We ran PBEsol on CoPtNi4 [P2/m] (remark: doubtful: it relaxed to a cell whose proportions differ from the given one's by over 8%) and found that its net magnetic moment is 0.80 μB/atom.

When W [Im-3m] (+1% uniaxial strain along [111], other dimensions held) is calculated with TM, the density of states within about 0.2 eV of the Fermi level is 0.425 states/eV per atom, the mean Fermi velocity is 8.027 10⁵ m/s, the Drude plasma energy (mean over directions) is 7.260 eV, the Drude plasma energy (in the basal plane) is 7.282 eV, the Drude plasma energy (along c) is 7.217 eV and the resistivity times mean free path, ρλ (mean over directions) is 9.069 10⁻¹⁶ Ω m². Experimentally, W (Im-3m) has a product of resistivity and mean free path of 10.1 10⁻¹⁶ Ω m² (film, by Fuchs' model, Fuchs-Sondheimer fit of resistivity against thickness). Experimentally, unstrained W (Im-3m) has a plasma energy of 6.41 eV (Drude fit by eye to infrared optical constants), a plasma energy of 6.4 eV and a plasma energy of 6.2 eV (295 K, Drude fit).

We ran r2SCAN on MgScCu4 [F-43m] and found that its lowest optical phonon at the zone centre (negative if imaginary) is 119.3 cm⁻¹.

When aluminum arsenate (AlAsO4) [I4_1/amd] is calculated with SevenNet-0 (machine-learned potential), the volume is 10.1 Å³/atom. As measured, AlAsO4 (P3121) has a volume of 13.63 Å³/atom (293 K, diffraction).

When BeCd2O3 [Imm2] is calculated with PBEsol, the theoretical smallest direct gap is 0.419 eV.

We ran r2SCAN on ordered Ta0.5Nb0.5SiC2 [P3m1] and found that its volume is 12.3 Å³/atom.

We ran GLLB-SC on TiSiO4 [I41/amd] and found that its theoretical band gap is 4.82 eV.

We ran PET-OMAD-S (machine-learned potential) on hcp Pd [P63/mmc] and found that its shear modulus (Hill average) is 34.23 GPa, its Young's modulus (Hill average) is 97.03 GPa, its elastic constant C11 is 254.2 GPa, its elastic constant C12 is 202.8 GPa, its elastic constant C13 is 141.1 GPa and its elastic constant C33 is 285.2 GPa. Experiment gives Pd (Fm-3m) a shear modulus of 43 GPa (polycrystal, coarse-grained, fully dense). Experiment gives Pd (fcc, Fm-3m) a Young's modulus of 113 GPa.

When NbTiMn4 [F-43m] is calculated with PET-OMat-S (machine-learned potential), the formation energy is -0.24 eV/atom.

When ordered Ba0.8Sr0.2O [I4/m] (+2.25% shear deformation between [110] and [001]) is calculated with r2SCAN, the mean distance to the nearest neighbour is 2.665 Å, the shortest distance from O to its first shell of neighbours is 2.610 Å and the longest distance from O to its first shell of neighbours is 2.880 Å.

When Hf2BC [Amm2] is calculated with LDA, the density of states within about 0.2 eV of the Fermi level is 0.337 states/eV per atom and the mean Fermi velocity is 4.982 10⁵ m/s.

We ran HISS on YV2Ga2 [I4/mmm] (at 5 GPa) and found that its theoretical band gap is 0.00 eV.

When In2GaAs2Sb [P-3m1] is calculated with PBEsol, the lowest optical phonon at the zone centre (negative if imaginary) is 58.87 cm⁻¹.

When MgLi2SiSe4 [Pmn2_1] is calculated with LDA, the theoretical band gap is 2.24 eV.

When LiCu6Ge [P-6m2] (same cell size and shape as PdCu6Ge) is calculated with PBEsol, the phonon-limited resistivity at 300 K is 9.8 μΩ cm.

When SrMgZn2H7F [Amm2] is calculated with PET-MAD-S 1.6+D3(BJ) (machine-learned potential) (remark: doubtful: the cell and its end members may not have kept one structure), the energy of mixing from SrMgZn2F8 and SrMgZn2H8 in the Cmmm structure is -7.908 meV/atom.

When B3 beryllium selenide (biaxial ε∥ = -0.5%, (001) plane) is calculated with GFN1-xTB (tight binding), the volume is 16.9 Å³/atom.

We ran LDA on Ti2SiC [P4/mmm] and found that its density of states within about 0.4 eV of the Fermi level is 0.254 states/eV per atom and its highest zone-centre vibration of the computed cell is 557.3 cm⁻¹.

We ran N12-SX on Fr5CuO2Se [P4/mmm] (same cell size and shape as Fr5CuO2Po) and found that its theoretical band gap is 1.48 eV.

When Ba4Pt2ZnCuSb4 [Imm2] (-3% strain applied along the [001] axis) is calculated with HSE06, the density of states within about 0.4 eV of the Fermi level is 0.138 states/eV per atom, the energy relative to the unstrained cell is 7.925 meV/atom and the uniaxial stress, positive in tension is -2.893 GPa.

We ran HSE06 on LuScV2O8 [I-4] and found that its bulk modulus is 166 GPa.

When NaAuF2 [P63/mmc] (on the lattice of NaAgF2) is calculated with HSE06, the onset of strong absorption (10 per μm) is 3.711 eV, the reflectance at 589 nm is 10.38 %, the refractive index at 589 nm is 1.950, the extinction coefficient at 589 nm is 0.027, the refractive index at 193 nm is 1.598 and the extinction coefficient at 193 nm is 0.663.

We ran PBEsol on LiCd2InS4 [I-42m] and found that its elastic Debye temperature is 233.0 K.

When Hf3Mn2In [Cmmm] (same cell size and shape as Hf3Ti2In) is calculated with HISS, the theoretical band gap is 0.00 eV.

We ran vdW-DF3-opt1 on Ba6ZrSe6S2 [I4/mmm] and found that its energy of mixing from Ba6ZrS8 and Ba6ZrSe8 in the Fm-3m structure is 8.937 meV/atom.

We ran HSE06 on YScIn2N4 [P4/mmm] (+3.6% biaxial strain in the (001) plane, other dimensions held) and found that its theoretical band gap is 0.33 eV.

When WPt5 [P-62m] (at 3 GPa) is calculated with r2SCAN, the lattice constant a is 4.799 Å, the lattice constant c is 4.546 Å, the density is 21.23 g/cm³, the mean distance to the nearest neighbour is 2.745 Å, the shortest distance from Pt to its first shell of neighbours is 2.723 Å and the longest distance from Pt to its first shell of neighbours is 2.795 Å.

We ran PBEsol on ordered CsAuZnTe1.5Se0.5 [Cm] and found that its hole mass (harmonic mean over directions) is 0.560 m_e, its shear modulus (Hill average) is 6.33 GPa, its Young's modulus (Hill average) is 17.10 GPa, its highest zone-centre vibration of the computed cell is 216.7 cm⁻¹, its energy of mixing from CsAuZnSe2 and CsAuZnTe2 in the Cmme structure is 2.977 meV/atom and its Poisson's ratio (Hill average) is 0.350.

When ordered Nb0.5Ta0.5Al [Cmmm] is calculated with r²SCAN+rVV10 (remark: doubtful), the mean Fermi velocity is 4.952 10⁵ m/s.

We ran HSE06 on V5Al [Cmmm] (at 20 GPa) and found that its lowest optical phonon at the zone centre (negative if imaginary) is 174.0 cm⁻¹.

When Zn2Cd4Te5Se [Cm] is calculated with PET-MAD-S 1.6 (machine-learned potential), the bulk modulus is 42 GPa.

We ran PET-OMat-S (machine-learned potential) on LuAl2Si2 [P-3m1] (biaxial ε∥ = +0.8%, (0001) plane) and found that its volume is 19.7 Å³/atom.